Simulation summary

L12 PtFe3 [Pm-3m] / GGA-PBE / density of states within about 0.2 eV of the Fermi level: 1.110 states/eV per atom / spin polarisation near the Fermi level: -63.70 % / largest spin moment on one atom: 2.727 μB; vs observed: ordered moment 2.7 μB (for Fe)
ordered InP0.5Sb0.5 [No. 156] / GGA-PBEsol (remark: doubtful) / density of states within about 0.2 eV of the Fermi level: 0.056 states/eV per atom
Cu2OSe [No. 115], (001)-plane biaxial strain: +1.6% / PBE+D3(BJ) / density of states within about 0.2 eV of the Fermi level: 0.445 states/eV per atom / mean Fermi velocity: 4.677 10⁵ m/s
Fe3Mn [No. 187] / AM05 / density of states within about 0.2 eV of the Fermi level: 1.202 states/eV per atom / mean Fermi velocity: 3.197 10⁵ m/s
Ni3GeSi [No. 63], [001], [100] shear strain component = +4.5% / GGA-PBEsol / density of states within about 0.2 eV of the Fermi level: 0.403 states/eV per atom / energy relative to the unstrained cell: 8.446 meV/atom / shear stress: 4.950 GPa
IrRu4W [No. 38], ε_[100] = -3.6%, uniaxial / revTPSS / density of states within about 0.2 eV of the Fermi level: 0.792 states/eV per atom / energy relative to the unstrained cell: 33.37 meV/atom / uniaxial stress, positive in tension: -21.59 GPa
double perovskite Mn2LaBaO6, ferromagnetic order / GGA-PBEsol / density of states within about 0.2 eV of the Fermi level: 0.115 states/eV per atom / spin polarisation near the Fermi level: 99.79 % / largest spin moment on one atom: 3.012 μB
Si5C3Ge2 [Imm2], at 3 GPa / GFN1-xTB (tight binding) (remark: doubtful: it relaxed to a cell whose proportions differ from the given one's by over 8%) / density of states within about 0.2 eV of the Fermi level: 0.248 states/eV per atom
Ga3NAs2 [No. 44] / r2SCAN+D3(BJ) / density of states within about 0.2 eV of the Fermi level: 0.013 states/eV per atom
Ti2PdZn [P4/mmm], -2% biaxial strain in the (001) plane / r²SCAN / density of states within about 0.2 eV of the Fermi level: 1.012 states/eV per atom / mean Fermi velocity: 2.631 10⁵ m/s
CoIrSi4 [No. 166], 1.5 GPa / optB88-vdW / density of states within about 0.2 eV of the Fermi level: 0.371 states/eV per atom
TiHfN [No. 31], ε_[010] = +1.6%, uniaxial / r²SCAN / density of states within about 0.2 eV of the Fermi level: 0.430 states/eV per atom / energy relative to the unstrained cell: 1.653 meV/atom / uniaxial stress, positive in tension: 2.296 GPa
D022 VNi3 [I4/mmm], at 4.5 GPa / LDA / density of states within about 0.2 eV of the Fermi level: 0.632 states/eV per atom / mean Fermi velocity: 2.852 10⁵ m/s
Co6TiMgC2 [No. 123], ε_[100] = +1%, uniaxial / r²SCAN (remark: doubtful: the average over energy may be far from the value at the Fermi level itself, and can even change the other way) / density of states within about 0.2 eV of the Fermi level: 0.434 states/eV per atom
B2 CuY, 1 GPa / SCAN / density of states within about 0.2 eV of the Fermi level: 0.537 states/eV per atom / mean Fermi velocity: 6.430 10⁵ m/s
NiFe2Ru [No. 123] / r²SCAN / density of states within about 0.2 eV of the Fermi level: 1.217 states/eV per atom / mean Fermi velocity: 2.133 10⁵ m/s / spin polarisation near the Fermi level: -24.54 % / largest spin moment on one atom: 3.021 μB
VWC2 [No. 25] / SCAN / density of states within about 0.2 eV of the Fermi level: 0.734 states/eV per atom / mean Fermi velocity: 2.926 10⁵ m/s
ZrTaSe4 [No. 10] / PBE+D3(BJ) / density of states within about 0.2 eV of the Fermi level: 0.370 states/eV per atom
Al4CuRh [No. 97], +2% [110] uniaxial strain, lateral dimensions fixed / GGA-PBE / density of states within about 0.2 eV of the Fermi level: 0.412 states/eV per atom / energy relative to the unstrained cell: 3.360 meV/atom / uniaxial stress, positive in tension: 3.433 GPa
Al2Ni2CoTi [No. 38], 12 GPa / r²SCAN / density of states within about 0.2 eV of the Fermi level: 0.587 states/eV per atom
VTaS5 [No. 107], 1 GPa / GGA-PBEsol / density of states within about 0.2 eV of the Fermi level: 0.565 states/eV per atom
ordered Ge0.25Si0.75C [No. 25], biaxially strained by -3% in the (001) plane, cell otherwise fixed / GFN1-xTB (tight binding) / density of states within about 0.2 eV of the Fermi level: 0.352 states/eV per atom / energy relative to the unstrained cell: 22.58 meV/atom / mean in-plane stress, positive in tension: -5.428 GPa
VNbTaN3 [No. 174], biaxially strained by -4.5% in the (0001) plane, cell otherwise fixed / GGA-PBE (remark: doubtful: the k-mesh, or the interpolation on it, may be too coarse) / density of states within about 0.2 eV of the Fermi level: 0.196 states/eV per atom
Pb3Sr [No. 221], (001)-plane biaxial strain: -2% / r²SCAN (remark: doubtful) / density of states within about 0.2 eV of the Fermi level: 0.430 states/eV per atom / mean Fermi velocity: 4.993 10⁵ m/s / energy relative to the unstrained cell: 3.874 meV/atom